First-principles data

[PBE0] IrAs3 (Im-3): lattice constant a = 8.475 Å; vs experimental value: a = 8.467 Å
[QSGW with the vertex] Bi3O4Cl (C2/c), on the r2SCAN structure: calculated least direct gap = 4.75 eV
[HSE06+D3] pyrochlore Zr2La2O7: lattice constant a = 10.701 Å; vs experimental value: a = 10.868 Å (pyrochlore, powder, XRD Rietveld refinement)
[HSEsol] hP12-WB2: elastic constant C33 = 797 GPa, elastic constant C44 = 262 GPa, elastic constant C66 = 252 GPa
[r²SCAN-L] sulvanite-type NbCu3S4: lattice constant a = 5.503 Å; vs experimental value: a = 5.501 Å (powder XRD)
[r²SCAN+D3] In2Te3 (Imm2) (remark: of the electrons alone, at long wavelengths): refractive index = 3.01, birefringence = 0.00716
[HSE06] zinc blende GaP (F-43m, No. 216): Debye temperature = 452 K; vs experimental value: Debye temperature = 446 K (sphalerite)
[B3LYP] fluorite-type LuH2: volume = 10.8 Å³/atom; vs experimental value: volume = 10.62 Å³/atom (diffraction)
[vdW-DF-cx] antifluorite Mg2Ge (Fm-3m, No. 225): lattice constant a = 6.380 Å; vs experimental value: a = 6.392 Å (fluorite type (C1))
[rev-vdW-DF2] NaOsO3 (Pnma): volume = 10.9 Å³/atom
[MS2] C15 Ni2Sc: lattice constant a = 6.832 Å; vs experimental value: a = 6.926 Å (C15 Cu2Mg type)
[revTPSS] chalcopyrite CdGeP2: volume = 22.5 Å³/atom; vs experimental value: volume = 22.15 Å³/atom (diffraction)
[LDA] AlB2-type LuB2: volume = 10.6 Å³/atom; vs experimental value: volume = 11.26 Å³/atom (diffraction)
[optB86b-vdW] pyrochlore Ti2Y2O7: bulk modulus = 195 GPa; vs experimental value: bulk modulus = 170.7 GPa (single crystal, resonant ultrasound spectroscopy)
[rev-vdW-DF2] Fe2Ca2O5 (Pnma, No. 62) (remark: in its own antiferromagnetic order): net magnetic moment = 0.00 μB/atom
[r2SCAN] rock salt CaS (Fm-3m, No. 225): volume = 23.1 Å³/atom; vs experimental value: volume = 23.03 Å³/atom (diffraction)
[revPBE+D3] ε-TeI4: volume = 40.2 Å³/atom
[HSE06, corrected for spin-orbit coupling] ZrI3 (Pmmn, No. 59): formation energy = -1.13 eV/atom; vs experimental value: ZrI3 (phase not stated): formation enthalpy = -397.48 kJ/mol (298 K)
[PBE0] CoSb2O6 (P4_2/mnm, No. 136) (remark: in its own antiferromagnetic order): net magnetic moment = 0.00 μB/atom
[optB88-vdW] w-AlN: lattice constant a = 3.123 Å, lattice constant c = 5.013 Å; vs experimental value: a = 3.11, c = 4.965 Å (cph)
[PBE+D3] AuBe5-type ZrNi5 (F-43m): volume = 12.2 Å³/atom
[optB86b-vdW] α-Sn: volume = 35.7 Å³/atom; vs experimental value: volume = 34.19 Å³/atom (diffraction)
[r2SCAN] CuCsS6 (P-1, No. 2): volume = 26.3 Å³/atom; vs experimental value: volume = 25.24 Å³/atom (diffraction)
[HSE06] VAlTe2O8 (P2_1/c, No. 14), r2SCAN+rVV10 optimized structure: calculated band gap = 3.93 eV; vs experimental value: band gap = 2.9 eV (UV-vis diffuse reflectance)
[LDA] zero-dimensional perovskite PbCs4Br6: calculated least direct gap = 3.60 eV; vs experimental value: optical gap = 3.9 eV (Pb2+ A-band transition energy)
[r²SCAN+rVV10] zinc blende InSb: longitudinal speed of sound = 3.65 km/s, transverse speed of sound = 1.99 km/s, Debye temperature = 201 K; vs experimental value: longitudinal speed of sound = 3.59 km/s (293 K), transverse speed of sound = 1.91 km/s (293 K), Debye temperature = 202 K
[HSE06] Al2Mn3Si3O12 garnet: elastic constant C33 = 303 GPa, elastic constant C44 = 91.7 GPa, elastic constant C66 = 91.7 GPa; vs experimental value: C44 = 95 GPa (295 K, Brillouin scattering)
[rVV10] LBO (LiB3O5): volume = 9.0 Å³/atom; vs experimental value: volume = 8.98 Å³/atom (123 K, diffraction)
[DD-r²SCANH with spin-orbit coupling] CsCl-type AuCs, structure from r2SCAN relaxation: calculated least direct gap = 2.10 eV
[r²SCANh] C15 Al2Yb: formation energy = -0.46 eV/atom
[r²SCAN-L] NaAsS2 (P2_1/c, No. 14): formation energy = -0.71 eV/atom
[HSE06] Cr3B4 (Immm, No. 71): lattice constant a = 2.927 Å, lattice constant b = 3.138 Å, lattice constant c = 12.965 Å; vs experimental value: a = 2.949, b = 2.992 Å (powder, X-ray diffraction, on the paper's own axes)